Simulation summary

Q: What does DFT (PBEsol) give for Si2CrMo2N5 (R3m) (remark: not the ground state; doubtful)?
A: The total magnetic moment per atom is 0.2 Bohr magnetons per atom.

Q: What does DFT (PBE) give for ordered Ti0.5Zr0.5S2 (No. 164) (remark: doubtful: the gap is so narrow that the bands may be crossed or inverted)?
A: The calculated direct gap E_g,dir is 0.337 eV.

Task: estimate the DFT (PBEsol) result for SnTi2Pb3O9 (No. 6) (+2% (001) biaxial strain, out-of-plane dimension fixed) (remark: doubtful).
Answer: m_e* 7.67 m0

Q: What does DFT (PBEsol) give for SnGe4Si (No. 44) (-2% isotropic strain within the (001) plane)?
A: The cell volume per atom is 24 Å³ per atom.

Task: estimate the DFT (PBEsol) result for MoAlN2 (No. 164).
Answer: cell volume per atom 9 Å³ per atom

Task: estimate the DFT (PBE) result for AlGaInAs3 (No. 44) (+1.5% isotropic strain within the (100) plane).
Answer: E_strain 4.052 meV atom⁻¹ and average of the two in-plane principal stresses (tension taken as positive) 1.805 GPa

Q: What does DFT (PBEsol) give for Li6CdZn (R-3m) (-3.6% biaxial strain in the (0001) plane)?
A: The lattice parameter along the a axis is 4.393 Å, the cell length c is 22.80 Å, the mass density is 2.868 g/cm³, the mean nearest-neighbour distance is 2.684 Å, the min. Li–1NN distance is 2.669 Å and the maximum distance from Li to its first-shell neighbors is 3.185 Å.

Task: estimate the rev-vdW-DF2 result for PtHfSe4 (No. 12) (-1% isotropic strain within the (100) plane).
Answer: DOS within ~0.2 eV of E_F 0.146 states/eV per atom, E_strain 1.716 meV atom⁻¹ and average of the two in-plane principal stresses (tension taken as positive) -1.105 GPa

Task: estimate the DFT (PBEsol) result for CaBr2 (No. 58) (in the CaCl2 lattice).
Answer: hole conductivity effective mass (directional harmonic mean) 0.773 m0

Q: What does DFT-LDA give for BiSbO4 (No. 65) (-1.6% isotropic strain within the (001) plane)?
A: The calculated direct gap E_g,dir is 1.518 eV.

Task: estimate the DFT (PBE) result for B2 MgLa (+0.5% isotropic strain within the (110) plane).
Answer: mass density 4.313 g/cm³, mean nearest-neighbour distance 3.435 Å, min. Mg–1NN distance 3.435 Å, maximum distance from Mg to its first-shell neighbors 3.451 Å and lattice strain Δd/d_0 of the (110) planes -0.223 %

Task: estimate the SevenNet-l3i5 (machine-learned potential) result for Cd7S3Se2Te2 (No. 44).
Answer: E_form -0.6 eV atom⁻¹

Q: What does DFT (PBE) give for beta-Si3N4 (P63 starting geometry)?
A: The cell volume per atom is 11 Å³ per atom.
Experiment gives it a volume of 10.42 Å³/atom (diffraction).

Task: estimate the DFT (PBE) result for rock-salt WN (remark: doubtful: it includes the strain energy of another functional's geometry).
Answer: E_form 0.3 eV atom⁻¹
Experiment gives WN (δ, WC-type, P-6m2) a formation enthalpy of -24.5 kJ/mol (298 K).

Task: estimate the PBE0 result for CdTe (in the HgTe lattice).
Answer: calculated electronic band gap 2.3 eV
In the lab, unstrained CdTe (zincblende, F-43m) shows a band gap of 1.4 eV.

Q: What does DFT (PBE) give for ZnCd5S6 (No. 146)?
A: The hole conductivity effective mass (directional harmonic mean) is 0.362 m0.

Q: What does DFT (PBE) give for ordered TiSi0.5Ge0.5 (No. 10) ([100] axis strained by -3.6%, remaining dimensions unchanged)?
A: The lowest ω_opt(Γ) (< 0 if imaginary) is 97.83 cm^-1.

Task: estimate the GFN1-xTB (tight binding) result for 39R-SiC (R3m) (+1.5% biaxial strain in the (0001) plane).
Answer: m_e* 0.67 m0
As measured, unstrained SiC (phase not stated) has an electron mass of 0.6 m_e (mean value).

Task: estimate the rVV10 result for Nb3WSe2Te6 (No. 156).
Answer: mass density 7.245 g/cm³, mean nearest-neighbour distance 2.759 Å, lattice parameter along the a axis 3.630 Å, cell length c 27.84 Å and mean bond length between the Nb site and its 6 nearest neighbours 2.798 Å

Task: estimate the DFT (PBE) result for Mg2AsBr (No. 166).
Answer: lattice parameter along the a axis 4.048 Å, cell length c 19.73 Å, mass density 3.619 g/cm³, mean nearest-neighbour distance 2.762 Å, min. As–1NN distance 2.647 Å and maximum distance from As to its first-shell neighbors 2.647 Å

Task: estimate the DFT-LDA result for RuTiSr2O6 (No. 87) (+2.4% (001) biaxial strain, out-of-plane dimension fixed).
Answer: total magnetic moment per atom 0.2 Bohr magnetons per atom

Q: What does DFT (PBEsol) give for Zr2NaScO6 (No. 121)?
A: The cell volume per atom is 12 Å³ per atom.

Q: What does r2SCAN meta-GGA give for HfGeO4 (No. 119)?
A: The cell volume per atom is 12 Å³ per atom.
Experimentally, HfGeO4 (I41/a) has a volume of 10.34 Å³/atom (diffraction).

Q: What does DFT (PBEsol) give for SiO2 (Cc) (-3.6% uniaxial strain along [010], other dimensions held) (remark: doubtful)?
A: The hole conductivity effective mass (directional harmonic mean) is 2.478 m0.

Q: What does GLLB-SC give for ScGa2AlO6 (Cm) (at 10 GPa)?
A: The m_e* is 0.40 m0.

Task: estimate the PBE+SOC result for LaMg7 (No. 123) (remark: doubtful: it includes the strain energy of another functional's geometry).
Answer: E_form 0.0 eV atom⁻¹

Q: What does r2SCAN meta-GGA give for Al3ScC3 (No. 194)?
A: The calculated electronic band gap is 0.3 eV.

Q: What does PBEsol+U give for MgZn3O4 (Pmm2)?
A: The cell volume per atom is 12 Å³ per atom.

Q: What does DFT (PBEsol) give for RuSi2 (No. 225) (in the CoSi2 lattice)?
A: The DOS within ~0.2 eV of E_F is 0.593 states/eV per atom and the average Fermi velocity is 6.435 10⁵ m/s.

Q: What does HSE06@PBE give for Si2GeO6 (No. 5)?
A: The calculated direct gap E_g,dir is 6.682 eV.

Task: estimate the DFT-LDA result for InZr2S3 (No. 164) (at a pressure of 1.5 GPa).
Answer: calculated electronic band gap 0.0 eV

Task: estimate the PBE+D4 result for AlGa2PAs2 (No. 119).
Answer: hole conductivity effective mass (directional harmonic mean) 0.173 m0, C11 144.7 GPa, C12 26.81 GPa, C13 54.18 GPa and C33 112.8 GPa